Simulation summary

According to DFT-r2SCAN, RuP₃ in P-1 has a mean atomic volume of 15.3 Å³ per atom. According to DFT-PBE, EuMgAg in Pnma has a mean atomic volume of 26.4 Å³ per atom. According to DFT-r2SCAN, Sr₂Al₂O₅ in Ima2 has a mean atomic volume of 12.4 Å³ per atom. According to DFT-PBE, Cs₄Na₂O in I4/mmm has a mean atomic volume of 59.8 Å³ per atom. At the DFT-r2SCAN level, K₂PtH₂ in I4/mmm shows a mean atomic volume of 20.4 Å³ per atom. At the PBE0 level, BeHfO₃ in R-3c shows a mean atomic volume of 10.5 Å³ per atom. According to r2SCAN+rVV10, tetragonal yttrium oxychloride has a mean atomic volume of 16.7 Å³ per atom. As measured, it has a volume of 16.75 Å³/atom (diffraction). At the r2SCAN+rVV10 level, RbAsF6 in Fm-3m shows a mean atomic volume of 22.8 Å³ per atom. At the DFT-r2SCAN level, Si₂(CN₂)N₂ in Aea2 shows a mean atomic volume of 13.2 Å³ per atom. According to HSEsol, Cs₃Sn₃SiCl₁₃ in R3 has a mean atomic volume of 38.1 Å³ per atom. At the r2SCAN+U level, pyrochlore Lu₂Mn₂O₇ shows a mean atomic volume of 10.7 Å³ per atom. At the r2SCAN0 level, ordered Cs₀.₆Na₀.₂Li₀.₂F in Cm shows a mean atomic volume of 20.5 Å³ per atom.